{"formula": "Y2CoGa8", "sg": "P4/mmm", "xc": "r2SCAN", "K0 [GPa]": 86}
{"formula": "Mn2ScMoO6", "sg": "R3", "xc": "r2SCAN+U", "ρ [g/cm^3]": 5.04}
{"formula": "KCuHfS3", "sg": "Cmcm", "xc": "an optimally tuned hybrid (PBE-based, with a spin-orbit correction)", "offset of the lowest direct gap above the band gap, calculated with the optimally tuned hybrid [eV]": 0.05}
{"formula": "RbBiAl2O6", "sg": "C2/m", "xc": "HSE06", "calculated band gap Eg [eV]": 4.00}
{"formula": "Ba2CaUO6", "sg": "Fm-3m", "xc": "HSE06", "calculated band gap Eg [eV]": 4.16}
{"formula": "La4CdPb", "sg": "P-6m2", "xc": "r2SCAN", "ρ [g/cm^3]": 7.30, "crystal binding energy relative to isolated atoms [eV per atom]": 3.71, "electronic density of states at the Fermi level N(EF) [per eV per atom]": 0.56}
{"formula": "SrZnSbAs", "sg": "Pnma", "xc": "r2SCAN", "ρ [g/cm^3]": 5.71, "energy relative to competing phases [meV/atom]": 35, "crystal binding energy relative to isolated atoms [eV per atom]": 2.95, "electronic density of states at the Fermi level N(EF) [per eV per atom]": 0.042}
{"formula": "KAu2Sn2", "sg": "I4/mmm", "xc": "r2SCAN", "ρ [g/cm^3]": 8.34, "energy relative to competing phases [meV/atom]": 28, "crystal binding energy relative to isolated atoms [eV per atom]": 3.12, "electronic density of states at the Fermi level N(EF) [per eV per atom]": 0.47}
{"formula": "Fe4O5(OH)3", "sg": "Pm", "xc": "r2SCAN+U", "mean atomic volume [A^3/atom]": 9.1}
{"formula": "CuRhTeSe3", "sg": "P2_1", "xc": "r2SCAN", "mean atomic volume [A^3/atom]": 20.1}
{"formula": "Ag2Pt2O7", "sg": "Fd-3m", "xc": "r2SCAN", "net magnetization [μB/atom]": 0.09}
{"formula": "Sr2RuN2", "sg": "I4/mmm", "xc": "derived from the RPA on formation and cohesion (on PBEsol's orbitals)", "random-phase approximation (RPA) formation energy E_f normalized per N atom [eV]": -1.22}
{"formula": "SnGeTe2", "sg": "R-3m", "xc": "r2SCAN+rVV10", "mean atomic volume [A^3/atom]": 28.9}
{"formula": "CaGdAlO4", "sg": "I4mm", "xc": "PBE", "formation energy per atom [eV per atom]": -3.15}
{"formula": "LuCuTe2", "sg": "P3m1", "case": "compare: mixture", "xc": "RPBE", "RPBE equilibrium volume [A^3/atom]": 28.94, "RPBE formation energy [eV per atom]": -0.804}
{"formula": "NaAu(CO3)2", "sg": "Cmme", "xc": "DD-r2SCANH with spin-orbit coupling", "calculated band gap Eg [eV]": 6.02}
{"formula": "corundum-type indium sulfide", "xc": "the RPA on the volume (on PBEsol's orbitals)", "RPA atomic volume [A^3/atom]": 21.90, "experimental value": "volume = 21.83 Å³/atom (diffraction)"}
{"formula": "Ca2Rh2As", "sg": "Fdd2", "xc": "r2SCAN", "K0 [GPa]": 76}
{"formula": "Sr7Cr2H2O9", "sg": "Immm", "xc": "r2SCAN+U+rVV10", "net magnetization [μB/atom]": 0.00}
{"formula": "Ni4MnO8", "sg": "P1", "xc": "r2SCAN+U", "formation energy per atom [eV per atom]": -1.10}
{"formula": "TiCl", "sg": "P-3m1", "xc": "vdW-DF-cx", "ρ [g/cm^3]": 3.76, "electronic density of states at the Fermi level N(EF) [per eV per atom]": 0.85}
{"formula": "KSnP", "sg": "P-6m2", "xc": "r2SCAN+rVV10", "mean atomic volume [A^3/atom]": 29.0}
{"formula": "CsMoF4", "sg": "Pmna", "xc": "PBE", "net magnetization [μB/atom]": 0.00}
{"formula": "Gd2Ir3Pt", "sg": "R-3m", "xc": "r2SCAN", "K0 [GPa]": 201}